Calculated properties

crystal, space group, case, method, remark, result, experimental value
TaK2AsO6, "Fm-3m, No. 225", -, DFT (PBE), -, computed E_g^dir 1.732 eV, -
SnCdO3, "R32, No. 155", "under biaxial strain of +3% in the (11-20) plane, other dimensions fixed", DFT (PBE), -, computed E_g^dir 0.351 eV, unstrained SnCdO3 (Pnma): optical gap = 3.0 eV (at an unstated temperature)
HgAgAsS3, "Cc, No. 9", ε_biax = +1% in the (001) plane, PBE+D3, -, hole effective mass m_h* harmonically averaged over directions 1.220 m0, -
Li2SiO3, Cmc21, -1.6% biaxial strain in the (100) plane, PET-OMat-S (machine-learned potential), -, strain energy 2.502 meV per atom; mean in-plane stress σ_∥ (positive = tensile) -2.525 GPa, -
ZrTi2NbSi8, Pmm2, -, MACE-MPA-0 (machine-learned potential), -, isotropic shear modulus μ (Hill approximation) 97.67 GPa; polycrystalline Young's modulus (Hill) 241.7 GPa; ν (Hill average) 0.237; longitudinal sound velocity v_l (polycrystalline) 7.825 km s⁻¹; transverse wave speed c_T in a polycrystalline solid 4.593 km s⁻¹; Debye temperature Θ_D from the average sound velocity 613.6 K, -
Hg4S3Se, "P3m1, No. 156", -, DFT (PBEsol), -, atomic volume 26.2 Å³/atom, -
Al2LuLaO6, "I-42m, No. 121", -, DFT (PBE), -, computed E_g^dir 3.857 eV, -
Sr2HfMnO6, P4/mmm, at 15 GPa, DFT (PBEsol), not the ground state, atomic volume 11.5 Å³/atom, -